Computed values

Q: What does DFT-HSE06 give for MgAl3SnN5 in P21?
A: The calculated direct gap Eg^dir is 3.81 eV.

Q: What does DFT-HSE06 give for MgWO4 in P-1, triclinic?
A: The calculated direct gap Eg^dir is 6.43 eV.
As measured, MgWO4 (wolframite, P2/c) has a band gap of 4.06 eV (direct, optical absorption).

Q: What does DFT-HSE06 give for Al2Si6C7O in Pmc2_1, orthorhombic?
A: The calculated direct gap Eg^dir is 3.49 eV.

Q: What does DFT-HSE06 give for YBi2ScO8 in P2/c?
A: The calculated direct gap Eg^dir is 2.56 eV and the calculated SOC-corrected band gap is 2.60 eV.

Q: What does HSE06+D3 give for Cs4Li3MgAsTe3 in C2/m?
A: The calculated direct gap Eg^dir is 2.47 eV, the calculated SOC-corrected band gap is 2.22 eV, the density is 4.59 g/cm3 and the energy relative to competing phases is 30 meV/atom.

Q: What does DFT-HSE06 give for CsGdO2 in R-3m, rhombohedral?
A: The calculated direct gap Eg^dir is 4.03 eV, the calculated SOC-corrected band gap is 3.93 eV, the density is 6.99 g/cm3 and the energy relative to competing phases is -27 meV/atom.

Task: estimate the DFT-HSE06 result for Ba4Al6O12(O2) in Fmm2, orthorhombic.
Answer: calculated direct gap Eg^dir 4.36 eV

Task: estimate the DFT-HSE06 result for HgAsP in R3m, rhombohedral.
Answer: calculated direct gap Eg^dir 1.57 eV and calculated SOC-corrected band gap 0.79 eV

Q: What does DFT-HSE06 give for Sr2Ta2O7 in Cmc2_1, orthorhombic?
A: The calculated direct gap Eg^dir is 4.56 eV.
Experiment gives Sr2Ta2O7 (Cmcm) a band gap of 4.5 eV.

Q: What does HSE06+D3 give for MgCdSe2 in P-4m2?
A: The calculated direct gap Eg^dir is 2.59 eV, the calculated SOC-corrected band gap is 2.46 eV, the density is 4.63 g/cm3 and the energy relative to competing phases is 48 meV/atom.

Task: estimate the DFT-HSE06 result for Li2La5Y3Si6O24(O2) in P3.
Answer: calculated direct gap Eg^dir 5.12 eV and calculated SOC-corrected band gap 5.03 eV

Task: estimate the DFT-HSE06 result for K5Au3Hf4O12 in P-62m, hexagonal.
Answer: calculated direct gap Eg^dir 2.80 eV and calculated SOC-corrected band gap 2.63 eV

Task: estimate the DFT-r2SCAN result for LiAlGeSiN4 in Pc, monoclinic.
Answer: calculated direct gap Eg^dir 4.49 eV

Task: estimate the DFT-HSE06 result for MgSb2O6 in P321.
Answer: calculated direct gap Eg^dir 4.12 eV
In experiments on MgSb2O6 (P42/mnm), the optical gap is 4.3 eV (powder, optical).

Q: What does r2SCAN+rVV10 give for Be2V2O7 in P-1, triclinic?
A: The calculated direct gap Eg^dir is 2.45 eV.

Task: estimate the DFT-HSE06 result for Ca2HfTiO6 in R-3, rhombohedral.
Answer: calculated direct gap Eg^dir 5.32 eV and calculated SOC-corrected band gap 5.31 eV

Task: estimate the DFT-HSE06 result for La2(CN2)3 in C2/m.
Answer: calculated direct gap Eg^dir 3.85 eV, calculated SOC-corrected band gap 3.83 eV, density 4.01 g/cm3 and energy relative to competing phases -297 meV/atom

Q: What does DFT-HSE06 give for MgMo3S4 in P1?
A: The calculated direct gap Eg^dir is 2.05 eV and the calculated SOC-corrected band gap is 1.90 eV.

Q: What does DFT-HSE06 give for HfMo6S14Br6Cl6 in R-3m?
A: The calculated direct gap Eg^dir is 2.89 eV.

Task: estimate the DFT-HSE06 result for GeO2 in I4_1/amd, tetragonal.
Answer: calculated direct gap Eg^dir 5.16 eV and calculated SOC-corrected band gap 4.48 eV
Experiment gives GeO2 (amorphous) an optical gap of 5.63 eV. Experiment gives GeO2 (rutile, P42/mnm) a band gap of 4.68 eV.

Q: What does DFT-HSE06 give for GdIn11Ge6Te35Se in P1, triclinic?
A: The calculated direct gap Eg^dir is 1.38 eV.

Task: estimate the r2SCAN+rVV10 result for Na2CS3 in C2/c.
Answer: calculated direct gap Eg^dir 1.82 eV

Task: estimate the DFT-HSE06 result for LiLa3MgO6 in R-3c.
Answer: calculated direct gap Eg^dir 5.36 eV

Task: estimate the DFT-HSE06 result for Sr4Ga2O6Te in I4/mmm, tetragonal.
Answer: calculated direct gap Eg^dir 1.18 eV and calculated SOC-corrected band gap 0.86 eV

Task: estimate the DFT-HSE06 result for ScPO4 in I4_1/a, tetragonal.
Answer: calculated direct gap Eg^dir 6.27 eV

Q: What does DFT-HSE06 give for Mg9Zn2O10(OH)F in P2_1/m, monoclinic?
A: The calculated direct gap Eg^dir is 5.37 eV.

Q: What does DFT-HSE06 give for K2Ti2O5 in C2/m?
A: The calculated direct gap Eg^dir is 5.19 eV, the density is 2.99 g/cm3 and the energy relative to competing phases is -15 meV/atom.

Task: estimate the DFT-HSE06 result for MgGaIO6 in P4_2nm, tetragonal.
Answer: calculated direct gap Eg^dir 3.05 eV and calculated SOC-corrected band gap 3.06 eV

Q: What does DFT-HSE06 give for β-CdC2O4?
A: The calculated direct gap Eg^dir is 5.18 eV and the calculated SOC-corrected band gap is 5.09 eV.

Task: estimate the DFT-HSE06 result for BeTiN2 in Pnma.
Answer: calculated direct gap Eg^dir 2.33 eV

Task: estimate the DFT-HSE06 result for Sn2GeO6 in P2_1/c, monoclinic.
Answer: calculated direct gap Eg^dir 3.02 eV, calculated SOC-corrected band gap 3.03 eV, density 6.78 g/cm3 and energy relative to competing phases 34 meV/atom

Task: estimate the DFT-HSE06 result for SrCa2(OH)F5 in R-3m, rhombohedral.
Answer: calculated direct gap Eg^dir 6.44 eV